Q: What does r²SCAN give for HfMnAs (Pnma, orthorhombic)?
A: The net moment is 0.0 μB per atom.

Task: estimate the r²SCAN+rVV10 result for NaLiSc2Te4 (Cccm, orthorhombic).
Answer: density 4.86 g/cm³, energy above competing phases 41 meV/atom and cohesive energy 4.01 eV/atom

Task: estimate the r²SCAN+rVV10 result for Ba3OTe2 (Pnma, orthorhombic).
Answer: volume 36 Å³ per atom

Task: estimate the r²SCAN result for Y3Si4 (Cmcm, orthorhombic).
Answer: bulk modulus 79 GPa

Q: What does HSE give for BN (P63mc)?
A: The calculated least direct gap is 9.17 eV, the density is 3.54 g/cm³ and the energy above competing phases is 49 meV/atom.
Measurements on BN (hexagonal (layered), P63/mmc) find a smallest direct gap of 6.42 eV (film, 300 K, photocurrent excitation spectroscopy). Measurements on BN (zincblende, F-43m) find a density of 3.45 g/cm³ (298 K).

Task: estimate the r²SCAN result for Th2SiC (P63/mmc).
Answer: density 9.00 g/cm³, energy above competing phases 224 meV/atom, cohesive energy 6.40 eV/atom and states at Fermi level 0.78 per eV per atom

Q: What does r²SCAN give for Ag2Nb13S24 (P3m1, trigonal)?
A: The bulk modulus is 59 GPa.

Q: What does r²SCAN give for Fe3Ga2 (C2/m, monoclinic)?
A: The volume is 13 Å³ per atom.

Task: estimate the vdW-DF3-opt2 result for PbSnSe2 (Cm).
Answer: exfoliation energy 31.4 meV/Å²

Q: What does RPBE give for the (001) surface of ScMg2Rh2 (I4/mmm)?
A: The adsorption energy of CO by RPBE is -0.24 eV.

Task: estimate the r²SCAN result for MnCo5Ga6 (Immm).
Answer: net moment 0.0 μB per atom

Q: What does HSEsol give for Mg8InTe6Se3 (P1)?
A: The calculated band gap is 1.3 eV.

Task: estimate the r²SCAN result for an Y3Pd5(110) slab (Cmcm, orthorhombic).
Answer: surface energy 1.3 J/m²

Q: What does r²SCAN give for W7ReSi4 (P4/mmm, tetragonal)?
A: The density is 15.07 g/cm³, the energy above competing phases is 28 meV/atom, the cohesive energy is 6.99 eV/atom and the states at Fermi level is 0.22 per eV per atom.

Q: What does r²SCAN give for K3Er2IrS6 (C2/m, monoclinic) (remark: 4f moments left out)?
A: The net moment is 0.0 μB per atom.

Q: What does r²SCAN give for CrMn5RhIr5Pd (I4mm, tetragonal)?
A: The bulk modulus is 212 GPa.

Q: What does r²SCAN give for a CrFe2Co4Pt9(114) slab (P4/mmm, tetragonal) (remark: on (114), with the saddle 0.09 eV below the gas)?
A: The barrier to splitting gaseous H2O in r2SCAN is 0.00 eV.

Task: estimate the r²SCAN result for Mo3GaSi5 (I4mm).
Answer: net moment 0.0 μB per atom

Task: estimate the r²SCAN+U result for Sr2CoGeO6 (I4/mmm).
Answer: volume 11 Å³ per atom

Task: estimate the r²SCAN result for Pb2GeO6 (P321, trigonal).
Answer: shear modulus 68 GPa and Young's modulus 178 GPa

Task: estimate the r²SCAN result for Sc3Pd20Ge6 (Fm-3m, cubic).
Answer: energy of formation -0.6 eV per atom

Q: What does r²SCAN+rVV10 give for a Pt2ZnAl(101) slab (P4/mmm, tetragonal)?
A: The work function is 4.8 eV.

Task: estimate the HSE result for Zn3V2O8 (P21/c, monoclinic).
Answer: calculated band gap 4.7 eV
In experiments on Zn3V2O8 (Cmce), the band gap is 2.96 eV (powder, UV-vis absorption edge with integrating sphere).

Task: estimate the r²SCAN result for Lu15In4HfN20H (R3m, rhombohedral).
Answer: calculated band gap 0.0 eV

Task: estimate the HSE result for TiWO5 (C2/m, monoclinic).
Answer: calculated least direct gap 3.70 eV

Q: What does r²SCAN give for a V4ZnSi7(110) slab (C2/c, monoclinic)?
A: The work function is 4.6 eV.

Task: estimate the r²SCAN result for Li2La5Y3Si6O24(O2) (P3, trigonal).
Answer: hole self-trapping energy 1.40 eV and depth of the self-trapped hole's level 2.94 eV

Q: What does r²SCAN give for ZnBeTe2 (I-42d, tetragonal)?
A: The net moment is 0.0 μB per atom.

Q: What does r²SCAN give for a Nb2HgZn5(112) slab (P4/mmm, tetragonal) (remark: on (112), C next to Nb, H to Nb and Zn)?
A: The energy of CH4's fragments side by side in r2SCAN is -0.34 eV.

Q: What does evGW0 give for LiSb3O8 (Immm, orthorhombic)?
A: The calculated band gap is 3.2 eV.

Task: estimate the r²SCAN+rVV10 result for NaBe6Br13 (R-3, rhombohedral).
Answer: net moment 0.0 μB per atom

Task: estimate the r²SCAN result for BeRe3N6 (Cmc21, orthorhombic).
Answer: shear modulus 109 GPa and Young's modulus 275 GPa